r²SCAN predicts that SrGaH₅ in P2₁ has a ΔEf of -0.31 eV per atom.
HISS gives BaMgGa₃ in I-4m2 a minimum optical phonon frequency ω_min at the Γ point (imaginary modes negative) of 85.46 1/cm.
HSE gives LaZnGe in P6/mmm a computed electronic band gap of 0.00 eV.
GGA-PBEsol predicts that CaMg2Al6C6 in P-31m has a ΔEf of -0.13 eV per atom.
GGA-PBEsol predicts that columbite TiO₂ has a static dielectric constant of 67.6. In the lab, TiO2 (phase not stated) shows a static permittivity of 90 (ceramic, at 1 MHz).
r²SCAN gives K₂TlBiI₄Br₂ in P1 an effective mass of electrons of 0.55 m_0.
rMS-RPBEl predicts that Rh₂In₃ in P-3m1 (at 4 GPa) has an atomic volume of 18.7 Å3/atom.
OFR2 predicts that Ba₂Cd₂Au₄LiZn in C222 has a computed electronic band gap of 0.00 eV.
SCAN gives Sc₂CuSi₂ in P4/mbm a ΔEf of -0.70 eV per atom.
GGA-PBEsol gives fcc Cu an atomic volume of 11.4 Å3/atom. When it is measured, the volume is 11.79 Å³/atom (293 K, diffraction).
PBEsol+D3(BJ) gives Mg₂AuAlTe₄ in I-42m an atomic volume of 30.2 Å3/atom.
LDA gives LuScTa₂O₈ in I-4m2 a ΔEf of -3.37 eV per atom.
PET-OMAD-S (machine-learned potential) predicts that GaAl3As4 in P3m1 (on the lattice of InAl3As4) has a minimum optical phonon frequency ω_min at the Γ point (imaginary modes negative) of 52.22 1/cm.
r²SCAN gives Ba₂La₄S₅O₃ in Cm an atomic volume of 27.4 Å3/atom.
GGA-PBEsol gives ScZn₂ in P-62m an incompressibility of 89 GPa.
revTPSS predicts that Nb₂Ti₂CN₃ in P2/m (on the lattice of Nb2Mo2CN3) has a density of states within about 0.2 eV of the Fermi energy of 0.486 states/eV per atom.